First-principles data

Within PET-OMat-S (machine-learned potential), a (11-20) slab of SnSi2 (space group P3m1) (6.2 Å film, hydrogen-capped) is found to have a surface formation energy with respect to the bulk and H2 molecules of 0.083 J/m².

Within SevenNet-l3i5 (machine-learned potential), N substituting for O (site 2 of 2) in SiO2 (space group P6322) (1 in 24) is found to have a ΔE_sub of 5.37 eV.

Cu2BiSbS4 (space group Pmn21) was studied in PET-OMAD-S (machine-learned potential), where its average volume per atom equals 20.6 Å³/atom.

Within GFN1-xTB (tight binding), a neutral germanium-on-carbon antisite defect (GeC) in Ge5Si2C (space group P3m1) (under -0.5% of biaxial strain in the (0001) plane (on the ordered crystal's own axes), 32-atom cell) is found to have an electronic DOS in a window of about ±0.4 eV centered on the Fermi energy of 0.166 states/eV per atom.

The neutral oxygen interstitial (O(i)) in Zr3CN (space group R-3) (30-atom cell, from the pure elements) was studied in PBEsol, where its formation energy equals -5.86 eV.

When LaSb (Fm-3m) is measured, the formation enthalpy is -70.8 kcal/mol, or -1.54 eV/atom (NaCl type). rock-salt lanthanum antimonide (space group Fm-3m) was studied in PBE (remark: doubtful: it includes the strain energy of another functional's geometry), where its heat of formation equals -1.27 eV atom⁻¹.

A (10-10) slab of PdCo2Si6 (space group P-3m1) (9.8 Å film) was studied in PBEsol, where its E_surf equals 1.86 J/m².

In substituting for Mg in MgO (space group Fm-3m) (1 in 16) was studied in WC (remark: doubtful), where its cell spin magnetic moment equals 0.407 Bohr magnetons and its maximum atom-resolved spin moment equals 0.119 Bohr magnetons.

Within PBE, CaAl2Ga2O7 (space group P-1) is found to have an average volume per atom of 13.4 Å³/atom.

A substitutional chlorine impurity at the sulfur site (ClS) in Cd2SSe (space group R-3m) (14.3% Cl) was studied in LDA (VWN), where its electronic DOS in a window of about ±0.4 eV centered on the Fermi energy equals 0.084 states/eV per atom.

A (10-11) slab of A7 antimony (10.8 Å film) was studied in optB86b-vdW (remark: doubtful: it includes the strain energy of another functional's geometry), where its E_surf equals 0.50 J/m².

When bulk ZrSi2 (Cmcm) is measured, the band gap is 0 eV (metallic, no gap). A (001) slab of C49 zirconium disilicide (9.1 Å film) was studied in PBE, where its calculated bandgap equals 0.00 eV.

Within PBE, a neutral O vacancy (3-fold site) in MgV2O6 (space group C2/m) (27-atom cell) is found to have a greatest distance moved by any host atom of 0.276 Å.

manganese metavanadate (MnV2O6) (space group C2/m) was studied in PBEsol+U, where its maximum atom-resolved spin moment equals 4.499 Bohr magnetons.

Ni substituting for Zn (site 2 of 2) in MgZn2O3 (space group Cmc21) (1 in 8) was studied in r2SCAN+rVV10 (remark: doubtful: it includes the strain energy of another functional's geometry), where its ΔE_sub equals 1.72 eV.

When SiC (F-43m) is measured, the smallest direct gap is 6.0 eV (3C, 298 K). 3C-SiC (space group F-43m) was studied in PBE0@PBE, where its calculated smallest direct gap equals 6.419 eV.

Within PET-OMat-S (machine-learned potential), a (11-20) slab of NbTaC (space group P3m1) (6.3 Å film) is found to have an E_surf of 3.10 J/m².

Ta2WCN2 (space group Amm2) was studied in LDA (remark: doubtful), where its electronic DOS in a window of about ±0.4 eV centered on the Fermi energy equals 0.135 states/eV per atom.

Within r2SCAN, the (010) surface of TaNbC2 (space group C2/m) (7.9 Å film) is found to have an electronic DOS in a window of about ±0.2 eV centered on the Fermi energy of 0.450 states/eV per atom.

A sheet of GeCr2SiTe6 (space group R3) (1 layer) was studied in PBE+D3(BJ), where its mean NN distance equals 2.557 Å, its thickness t measured between outermost atomic centres equals 3.459 Å and its lattice parameter along the a axis equals 6.769 Å.

Within revPBE, a substitutional phosphorus impurity at the oxygen site (PO) in rutile-type iridium oxide (1 in 16) is found to have an electronic DOS in a window of about ±0.4 eV centered on the Fermi energy of 0.482 states/eV per atom.

Within optB86b-vdW, a (001) slab of ScInN2 (space group I41/amd) (4.5 Å film) (remark: doubtful: it includes the strain energy of another functional's geometry) is found to have an E_surf of 1.20 J/m².

Within PBEsol, a neutral vacant hydrogen site (VH) in cubic lutetium dihydride (24-atom cell) is found to have an electronic DOS in a window of about ±0.4 eV centered on the Fermi energy of 0.235 states/eV per atom.

Experimentally, SnO2 (P42/mnm) has a formation enthalpy of -580.9 kJ/mol (298 K, Barin thermochemical tables). pyrite-type tin dioxide was studied in LAK (remark: doubtful: it includes the strain energy of another functional's geometry), where its heat of formation equals -1.93 eV atom⁻¹.